{"formula": "CrMo3", "sg": "Immm", "case": "-1% biaxial strain in the (001) plane", "xc": "SevenNet-0 (machine-learned potential)", "volume [Å³/atom]": 14.9}
{"formula": "Ag3Hf2Pd", "sg": "P4mm", "xc": "r2SCAN", "volume [Å³/atom]": 18.0}
{"formula": "CdCu2SeSiTe3", "sg": "Cm", "xc": "r²SCAN+SOC", "volume [Å³/atom]": 26.5}
{"formula": "InTaO4 (indium orthotantalate)", "sg": "C2/m", "case": "+0.75% uniaxial strain along [010]", "xc": "HSE06", "volume [Å³/atom]": 14.2, "experiment": "unstrained InTaO4 (P2/c): volume = 11.98 Å³/atom (diffraction)"}